Q: What does BLYP give for Sr6Pt2Au [P-31m]?
A: The ΔE_f is -0.90 eV per atom.

Q: What does DFT-r2SCAN give for TaWMo4CuIr [Pmm2, #25] (biaxially strained by +3% in the (010) plane, cell otherwise fixed)?
A: The average nearest-neighbour interatomic distance is 2.573 Å, the shortest Cu–X distance (X in the first shell) is 2.775 Å and the longest Cu–X distance (X = first-shell neighbor) is 2.891 Å.

Q: What does r²SCAN+SOC give for Pb2AlTaO6 [P4/mmm, #123]?
A: The hole effective mass (harmonic mean over directions) is 0.489 m₀.

Q: What does DFT-r2SCAN give for LaNi4Co [Cmmm, #65]?
A: The magnetic moment per atom is 0.50 μB/atom.

Q: What does MACE-MPA-0 (machine-learned potential) give for Cd3SnSe3Te [Amm2, #38]?
A: The lowest ω_opt(Γ) (< 0 if imaginary) is -41.36 cm-1.

Task: estimate the PET-MAD-S 1.6 (machine-learned potential) result for Sn2Te5 [C2/m, #12] (remark: without LO-TO splitting).
Answer: ω_max(Γ) 178 cm-1

Experiment gives InAs (F-43m) at ambient pressure a volume of 27.79 Å³/atom (diffraction).
Q: What does BLYP give for rock-salt InAs [Fm-3m] (at 1 GPa)?
A: The cell volume per atom is 25.5 Å³/atom.

Q: What does RPA@r²SCAN give for NaRhSe2 [R-3m, #166]?
A: The ΔE_f is -0.82 eV per atom.

Experiment gives unstrained Sc6WO12 (R-3) a volume of 11.64 Å³/atom (diffraction).
Q: What does DFT-HSE06 give for Sc6WO12 [R-3, #148] (+2% [1-100] uniaxial strain)?
A: The cell volume per atom is 11.5 Å³/atom.

Task: estimate the HSEsol result for LiNbIrAl [P-42m, #111] (biaxially strained by +0.8% in the (100) plane).
Answer: calculated energy band gap 0.00 eV

Q: What does TASK give for K2AgAuS2 [Ama2, #40]?
A: The calculated energy band gap is 0.71 eV.

Task: estimate the HISS result for RbIBr [Cm, #8] (same cell size and shape as CsIBr) (remark: doubtful).
Answer: hole effective mass (harmonic mean over directions) 0.363 m₀

Q: What does DFT-r2SCAN give for YHf4Mn5 [P4/mmm, #123]?
A: The magnetic moment per atom is 0.86 μB/atom.

Task: estimate the PBEsol+SOC result for Fe3B2 [P4/mbm].
Answer: density of states N(E) averaged over approximately E_F ± 0.2 eV 0.829 states/eV per atom, maximum local spin moment 1.825 Bohr magnetons and highest atom-resolved orbital moment m_L in absolute value 0.046 Bohr magnetons

Q: What does DFT-r2SCAN give for Mg2Pb3S3Se2 [Imm2, #44] (under 6 GPa pressure)?
A: The calculated energy band gap is 0.65 eV.

Task: estimate the DFT-r2SCAN result for Hf2Co3Ni4 [C2/m, #12].
Answer: calculated energy band gap 0.00 eV

Task: estimate the DFT-r2SCAN result for SrIr2P2 [I4/mmm, #139] (-3% [110] uniaxial strain).
Answer: cell volume per atom 18.4 Å³/atom

Q: What does DFT-r2SCAN give for IrGe [Pnma, #62] (under 3 GPa pressure)?
A: The density of states N(E) averaged over approximately E_F ± 0.2 eV is 0.504 states/eV per atom.

Task: estimate the MN15-L result for PtAu2AgIn2 [R3m, #160].
Answer: density of states N(E) averaged over approximately E_F ± 0.2 eV 0.358 states/eV per atom

Task: estimate the HSE06+D3(BJ) result for C2F3N [P21/c] (at 1.5 GPa) (remark: doubtful).
Answer: hole effective mass (harmonic mean over directions) 5.761 m₀

Task: estimate the DFT-r2SCAN result for Sr2BiPO6 [Cmc21, #36].
Answer: calculated E_g (direct) 3.677 eV

Q: What does DFT-r2SCAN give for HfSi3S8 [C2/m, #12]?
A: The calculated E_g (direct) is 0.781 eV.

Q: What does DFT-r2SCAN give for YTaN2 [P3m1, #156] (P3m1 chemical order, 25% hetero-pairs)?
A: The cell volume per atom is 12.3 Å³/atom.

Task: estimate the PET-OMat-S (machine-learned potential) result for Fe4ZnGa3 [R-3m] (-1.6% uniaxial strain along [1-100]).
Answer: strain energy E_s -9.973 meV per atom and applied uniaxial stress (σ > 0 for tension) 2.363 GPa

Q: What does PET-OMAD-S (machine-learned potential) give for In4Bi [P-3m1]?
A: The Debye temperature derived from elastic moduli is 100.4 K.

Q: What does TM give for Zn4MnSe4Te [I-4] (on the lattice of Cd4MnSe4Te)?
A: The maximum local spin moment is 4.432 Bohr magnetons.

Q: What does DFT-r2SCAN give for Na2CdZnF6 [Fm-3m, #225]?
A: The ΔE_f is -2.59 eV per atom.

Q: What does r²SCAN-L give for CaAgTe2 [P4/mmm, #123] (same cell size and shape as CaAgSe2)?
A: The density of states N(E) averaged over approximately E_F ± 0.2 eV is 0.405 states/eV per atom and the average Fermi velocity is 5.899 10⁵ m/s.

Q: What does DFT-PBEsol give for AuTlTe2 [I-42d, #122]?
A: The density of states N(E) averaged over approximately E_F ± 0.2 eV is 0.172 states/eV per atom.

Task: estimate the PET-MAD-S 1.6+D3(BJ) (machine-learned potential) result for Hf2ZrSn2Se10 [P-3m1, #164] (biaxially strained by +1% in the (0001) plane).
Answer: cell volume per atom 26.0 Å³/atom

Q: What does HSE06+BSE give for SiHBr3 [P63, #173]?
A: The binding energy E_b of the lowest-energy direct exciton is 2.277 eV, the excitation energy of the lowest-lying bright excitonic state is 4.273 eV and the 589 nm refractive index with excitonic contributions included is 1.770.

Q: What does TM give for Zr2ScN [P63/mmc, #194] (remark: doubtful: it includes the strain energy of another functional's geometry)?
A: The ΔE_f is -0.94 eV per atom.